{"formula": "CdSiP2", "sg": "I-42d", "case": "-0.75% biaxial strain in the (001) plane", "xc": "DFT-r2SCAN", "hole mass (harmonic mean over directions) [m_e]": 0.301, "energy relative to the unstrained cell [meV/atom]": 0.799, "mean in-plane stress, positive in tension [GPa]": -0.811, "expt.": "unstrained CdSiP2 (chalcopyrite, I-42d): hole mass = 0.7 m_e"}
{"formula": "orthorhombic Ru-Cu-Al compound RuCu₂Al₄", "sg": "Cmmm", "xc": "DFT-r2SCAN", "volume [Å³/atom]": 14}
{"formula": "trigonal lithium gold fluoride LiAu₂F₆", "sg": "P321", "xc": "LAK", "remark": "doubtful: it includes the strain energy of another functional's geometry", "formation energy [eV/atom]": -1.6}
{"formula": "rhombohedral bismuth selenide Bi₃Se₄", "sg": "R-3m", "xc": "SOGGA", "remark": "doubtful: it includes the strain energy of another functional's geometry", "formation energy [eV/atom]": -0.3, "expt.": "formation enthalpy = -204.5 kJ/mol (powder, 298 K, EMF of concentration cells)"}